Simulation summary

Cu2FeCl6 (Ima2)
functional: r²SCAN+U+rVV10
formation energy relative to the convex hull: 89 meV atom⁻¹
crystal density: 3.05 g cm⁻³

magnesium monoxide (MgO) (Ibam, orthorhombic)
functional: r2SCAN
cell volume per atom: 11 Å³/atom
experiment: MgO (Fm-3m): volume = 9.35 Å³/atom (300 K, diffraction)

GdCu4In (F-43m, cubic)
functional: r2SCAN
closest Cu–Cu contact distance: 2.54 Å
minimum copper–indium bond distance d_min: 2.99 Å
minimum gadolinium–copper bond distance d_min: 2.99 Å

Cs3SrMn2F9 (P-3m1, trigonal)
functional: r²SCAN+U
Mn quadrupolar coupling constant CQ (absolute value): 1.70 MHz
highest-frequency Mn NQR line: 0.510 MHz